Calculated properties

According to PET-OMat-S (machine-learned potential), orthorhombic hafnium tin oxide HfSnO$_4$ [Cmmm, orthorhombic] (-1% uniaxial strain along [001]) (remark: without LO-TO splitting) has a highest phonon wavenumber at q = 0 (without LO–TO splitting) of 740 cm^-1. According to PBEsol, rock-salt ScS (remark: without LO-TO splitting) has a highest phonon wavenumber at q = 0 (without LO–TO splitting) of 328 cm^-1. At the PET-OMat-S (machine-learned potential) level, monoclinic platinum iridium silicide PtIrSi$_2$ [Pm, monoclinic] (remark: without LO-TO splitting) shows a highest phonon wavenumber at q = 0 (without LO–TO splitting) of 434 cm^-1. At the r²SCAN level, a sheet of gallium selenide GaSe (+2% biaxial strain in its plane) (remark: without LO-TO splitting) shows a highest phonon wavenumber at q = 0 (without LO–TO splitting) of 301 cm^-1. At the PET-OMat-S (machine-learned potential) level, rhombohedral Fe-Pd-Sn compound Fe$_6$PdSn$_4$ [R$\bar{3}$m, rhombohedral] (remark: without LO-TO splitting) shows a highest phonon wavenumber at q = 0 (without LO–TO splitting) of 243 cm^-1. According to PET-OMat-S (machine-learned potential), fluorite-type PtSn2 [Fm-3m] (-2.4% biaxial strain in the (001) plane, other dimensions held) (remark: without LO-TO splitting) has a highest phonon wavenumber at q = 0 (without LO–TO splitting) of 148 cm^-1. At the PBEsol level, tetragonal Ti$_2$CO$_2$ [I$\bar{4}$m2, tetragonal] (remark: without LO-TO splitting) shows a highest phonon wavenumber at q = 0 (without LO–TO splitting) of 727 cm^-1. At the EAM (force field) level, MoSi2-type AlAu$_2$ [I4/mmm, tetragonal] (remark: without LO-TO splitting) shows a highest phonon wavenumber at q = 0 (without LO–TO splitting) of 225 cm^-1. In experiments on YNbO4 (M fergusonite (monoclinic), C2/c), the highest zone-centre phonon is 832 cm⁻¹ (Raman-active modes only, Raman spectroscopy). At the MACE-MPA-0 (machine-learned potential) level, orthorhombic yttrium niobium oxide YNbO$_4$ [Cmmm, orthorhombic] (remark: without LO-TO splitting) shows a highest phonon wavenumber at q = 0 (without LO–TO splitting) of 742 cm^-1. According to PBE+rVV10L, hexagonal Li-Rh compound LiRh [P$\bar{6}$m2, hexagonal] (remark: without LO-TO splitting) has a highest phonon wavenumber at q = 0 (without LO–TO splitting) of 432 cm^-1. Experimentally, unstrained MgAl2O4 (cubic spinel, Fd-3m) has a highest zone-centre phonon of 768 cm⁻¹ (single crystal, confocal Raman). According to rigid-ion Morse (force field), orthorhombic magnesium aluminum oxide MgAl$_2$O$_4$ [Imma, orthorhombic] (+1.2% biaxial strain in the (010) plane) (remark: without LO-TO splitting) has a highest phonon wavenumber at q = 0 (without LO–TO splitting) of 860 cm^-1. According to MACE-MPA-0 (machine-learned potential), monoclinic ordered AuInS$_{0.5}$Se$_{1.5}$ [C2, monoclinic] (remark: doubtful: it relaxed to a cell whose proportions differ from the given one's by over 8%; without LO-TO splitting) has a highest phonon wavenumber at q = 0 (without LO–TO splitting) of 316 cm^-1. At the PBEsol level, L10 NiCu [P4/mmm] (-0.8% biaxial strain in the (001) plane) (remark: without LO-TO splitting) shows a highest phonon wavenumber at q = 0 (without LO–TO splitting) of 290 cm^-1. At the PBE level, rhombohedral ZnPbSeTe [R3m, rhombohedral] (remark: without LO-TO splitting) shows a highest phonon wavenumber at q = 0 (without LO–TO splitting) of 185 cm^-1. At the rev-vdW-DF2 level, Al2NP [P-6m2] (remark: without LO-TO splitting) shows a highest phonon wavenumber at q = 0 (without LO–TO splitting) of 735 cm^-1. When unstrained SiSe2 (bulk chain structure of edge-sharing tetrahedra, Ibam) is measured, the highest zone-centre phonon is 515 cm⁻¹ (Raman). According to CHGNet 0.3.0+D3(BJ) (machine-learned potential), orthorhombic SiSe$_2$ (-1.5% biaxial strain in the (001) plane) (remark: without LO-TO splitting) has a highest phonon wavenumber at q = 0 (without LO–TO splitting) of 425 cm^-1.